Computed values

K3CuC4N4 (space group R3c, no. 161), arsenic dopant on a carbon site (As_C) (2-fold site), 1 out of 8 by r2SCAN => calculated widest gap near the Fermi level 2.164 eV
LuSi2NbO8 (space group I-4) by HSE12 => calculated widest gap near the Fermi level 4.853 eV, calculated gap between filled and empty levels 4.853 eV
Li2InGaTe4 (space group I-4, no. 82) by GW (G0W0 from r2SCAN) => calculated widest gap near the Fermi level 2.773 eV, calculated gap between filled and empty levels 2.773 eV
LiFeO3 (space group R-3) by HSE06 => calculated widest gap near the Fermi level 2.561 eV, calculated gap between filled and empty levels 2.561 eV, largest spin moment on one atom 2.758 μB
AgTlSnF6 (space group P312, no. 149), neutral lithium at an interstitial site (Li_i), 27-atom host supercell by r2SCANh (remark: doubtful: a hybrid seldom loses a moment, so this one has probably kept a false state from its start) => calculated widest gap near the Fermi level 3.167 eV, calculated gap between filled and empty levels 0.000 eV, net spin moment of the cell 0.000 μB, largest spin moment on one atom 0.000 μB
Ga3Al4P2As5 (space group I-4m2, no. 119), zinc dopant on an aluminum site (Zn_Al) (next to 2 As and 2 P), 1 out of 8 by HSE06 => calculated widest gap near the Fermi level 1.570 eV, calculated gap between filled and empty levels 0.000 eV
α-strontium cyanamide by DD-r2SCANH => calculated widest gap near the Fermi level 6.276 eV, calculated gap between filled and empty levels 6.276 eV
Cs2AgNbSe4 (space group Fddd, no. 70), tungsten dopant on a niobium site (W_Nb), 1 out of 4 by GW (G0W0 from r2SCAN) => calculated widest gap near the Fermi level 1.761 eV, calculated gap between filled and empty levels 1.308 eV
Pb7SeTe6 (space group I4/mmm) by vdW-DF2 => calculated widest gap near the Fermi level 0.592 eV, calculated gap between filled and empty levels 0.592 eV
Sr3La4O9 (space group R3), neutral O vacancy (site 3 of 3), 32-atom cell by r2SCAN => calculated widest gap near the Fermi level 2.432 eV, calculated gap between filled and empty levels 0.163 eV
KO2Cl (space group Cmcm, no. 63), phosphorus dopant on an oxygen site (P_O), doped with 6.25% phosphorus by r2SCANh (remark: doubtful) => calculated widest gap near the Fermi level 2.031 eV
GaBP2 (space group Pmc21), Ge substituting for Ga, 1 in 8 by HSE06 => calculated widest gap near the Fermi level 0.368 eV, calculated gap between filled and empty levels 0.000 eV
zinc blende aluminum nitride, cobalt dopant on an aluminum site (Co_Al), 1 out of 27 by HSE06 (remark: doubtful: differences from other cells or methods may come from unequal k-meshes, smearings or other settings) => calculated widest gap near the Fermi level 2.141 eV, calculated gap between filled and empty levels 2.141 eV [lab value: undoped AlN (zincblende, F-43m): band gap = 5.34 eV]
InGaSSe (space group C2/m, no. 12), lead dopant on a gallium site (Pb_Ga), 1 out of 6 by r2SCANh (remark: doubtful) => calculated widest gap near the Fermi level 0.685 eV
Rb3SbF6 (space group R3, no. 146) by PBEsol => calculated widest gap near the Fermi level 4.369 eV, calculated gap between filled and empty levels 4.369 eV
clinohedrite (CaH2ZnSiO5), nitrogen dopant on an oxygen site (N_O) (site 5 of 5), 1 out of 20 by evGW@r2SCAN (remark: doubtful) => calculated widest gap near the Fermi level 4.428 eV
chalcopyrite copper indium telluride, nickel dopant on a copper site (Ni_Cu), 1 out of 10 by HSE06 => calculated widest gap near the Fermi level 0.978 eV, calculated gap between filled and empty levels 0.978 eV, net spin moment of the cell 1 μB, largest spin moment on one atom 0.952 μB [lab value: undoped CuInTe2 (I-42d): band gap = 0.95 eV]
RbAg3Se2 (space group P-3m1), Cl substituting for Se, 1 in 12 by LDA (remark: doubtful) => calculated widest gap near the Fermi level 0.788 eV
RbNbCl6 (space group R-3m, no. 166), cesium dopant on a rubidium site (Cs_Rb), doped with 12.5% cesium by revPBE0+SOC (remark: doubtful: it relaxed to a cell whose proportions differ from the given one's by over 8%) => calculated widest gap near the Fermi level 4.292 eV, calculated gap between filled and empty levels 4.292 eV
silica (SiO2) (space group P2_1/c, no. 14), germanium dopant on a silicon site (Ge_Si) (site 3 of 4), 1 out of 16 by HSE06 => calculated widest gap near the Fermi level 7.348 eV, calculated gap between filled and empty levels 7.348 eV [lab value: undoped SiO2 (amorphous, fused silica): band gap = 8.7 eV]
InGa5P6 (space group P-4m2, no. 115), neutral vacant gallium site (Va_Ga) (site 1 of 3), 24-atom host supercell by HSE06 => calculated widest gap near the Fermi level 1.837 eV, calculated gap between filled and empty levels 0.000 eV
Ga4P3As (space group Cmc2_1, no. 36), neutral vacant arsenic site (Va_As), 32-atom host supercell by WC (remark: doubtful: the moment doesn't fit the electron count, so bands are partly filled on this k-mesh) => calculated widest gap near the Fermi level 0.468 eV, calculated gap between filled and empty levels 0.000 eV [lab value: GaP0.75As0.25 (alloy, F-43m): band gap = 2.12 eV (300 K, indirect, single-crystal epitaxial film, optical measurement)]
CdZnGeO4 (space group I2_12_12_1, no. 24), silicon dopant on a germanium site (Si_Ge), 1 out of 4 by HSE06 => calculated widest gap near the Fermi level 3.434 eV, calculated gap between filled and empty levels 3.434 eV
Ga2Al2TeSe3 (space group P3m1) by HSE06+D3(BJ) => calculated widest gap near the Fermi level 1.433 eV, calculated gap between filled and empty levels 1.433 eV